Computed values

LiIn2S3I [No. 8], cell parameters taken from LiIn2Se3I by HSE -> theoretical energy gap 2.29 eV
oxammite (C2H10N2O5), under 4 GPa by PET-MAD-S 1.6+D3(BJ) (machine-learned potential) -> minimum optical phonon frequency ω_min at the Γ point (imaginary modes negative) 66.65 cm^-1
RaMoF6 [No. 166], (11-20) in-plane biaxial strain of +1% by r²SCANh -> largest atomic spin magnetic moment 1.718 Bohr magnetons
RuBi2 [No. 12] by PET-OMat-S (machine-learned potential) -> V/N 25.6 Å³/atom
Ni2SiO4 spinel, under 5 GPa by HLE17 -> magnetic moment per atom 0.57 μ_B/atom
La3POS2 [No. 12] by GGA-PBEsol -> electron band mass 1.17 m_0
In2SnAs [P63/mmc] by r²SCAN -> V/N 25.8 Å³/atom
InCu5 [No. 164], cell parameters taken from AgCu5 by r²SCAN -> average nearest-neighbor distance ⟨d_NN⟩ 2.508 Å, average distance from the In site to its 12 nearest neighbors 2.723 Å
ordered Al2CS0.5Se0.5 [No. 82] by GGA-PBEsol -> minimum optical phonon frequency ω_min at the Γ point (imaginary modes negative) 156.7 cm^-1
Ge2Bi2Te5 [Cm] by MACE-MPA-0 (machine-learned potential) (remark: without LO-TO splitting) -> highest optical phonon frequency at Γ 156 cm^-1
Pb3Cd5S8 [No. 156] by GGA-PBEsol -> V/N 27.9 Å³/atom
K5BiO5 [No. 12] by r²SCAN -> theoretical energy gap 1.22 eV
In2Ga2Te3Se3 [Cm] by PET-OMat-S+D3(BJ) (machine-learned potential) -> formation energy from the elements -0.37 eV/atom
TaSn2Se4Te2 [No. 156] by rev-vdW-DF2 -> electronic density of states near the Fermi level (within about 0.2 eV) 0.563 states/eV per atom
MnFe8Pt2Pd [Amm2] by r²SCAN (remark: not the ground state) -> formation energy from the elements -0.12 eV/atom
AgAlSiO4 [I-4] by GGA-PBEsol -> V/N 13.6 Å³/atom
UHf2O6 [C2/m] by MACE-MPA-0 (machine-learned potential) -> minimum optical phonon frequency ω_min at the Γ point (imaginary modes negative) 65.34 cm^-1
SmSnO [No. 129] by MACE-MPA-0 (machine-learned potential) -> formation energy from the elements -2.26 eV/atom
Mn3Fe2Co2 [No. 69], +2.4% uniaxial deformation along [001], cell otherwise fixed by PET-OMat-S (machine-learned potential) -> strain-induced change in total energy 6.123 meV/atom, uniaxial stress (+ tensile, − compressive) 7.065 GPa
ZnWO4 [No. 88] by GGA-PBEsol -> formation energy from the elements -1.85 eV/atom; vs measured: ZnWO4 (P2/c): formation enthalpy = -1231 kJ/mol (298 K, Kubaschewski's thermochemical tables)
Zn3P2O8 [P-1], -2.25% uniaxial strain along [010] by HSE -> V/N 11.4 Å³/atom; vs measured: unstrained Zn3P2O8 (C2/c): volume = 12.80 Å³/atom (diffraction)
Sr2TiSnO6 [No. 225] by r²SCAN -> V/N 12.6 Å³/atom
IrTl2BiO8 [No. 65] by LAK (remark: doubtful: it includes the strain energy of another functional's geometry) -> formation energy from the elements -0.87 eV/atom
VNiPd [Pmmn] by PET-OMat-S (machine-learned potential) -> formation energy from the elements -0.22 eV/atom
AlO [Imm2], -3% biaxial strain in the (010) plane by PET-OMAD-S+D3(BJ) (machine-learned potential) -> V/N 13.9 Å³/atom
VSn4Te10 [P-3m1] by rVV10 -> V/N 31.7 Å³/atom
AlPb2TaO6 [Fm-3m] by GGA-PBEsol -> V/N 12.0 Å³/atom
Ti2Cr2CN3 [No. 35], +1% axial strain in the [001] direction by GGA-PBEsol -> magnetic moment per atom 0.00 μ_B/atom
Ti2FeIr2PdTl2 [P-4m2], on the lattice of Ti2FeIr2PdAl2 by TM -> theoretical energy gap 0.00 eV
KO2I [No. 15] by GGA-PBEsol -> average distance from the K site to its 6 nearest neighbors 2.741 Å
ordered Ba1.5Ca0.5GeO4 [No. 164] by HSE -> theoretical smallest direct gap 6.052 eV
NiPd3 [No. 65], cell parameters taken from PtPd3 by WC -> magnetic moment per atom 0.41 μ_B/atom